NaYO2 (R-3m): calculated and measured properties

Lattice constant a: calculated: PBEsol 3.387 Å; PBE 3.42 Å; HSE06 3.397 Å | expt.: 3.405 Å (powder XRD)
Lattice constant c: calculated: HSE06 16.57 Å; PBEsol 16.51 Å; PBE 16.73 Å | expt.: 16.601 Å (powder XRD)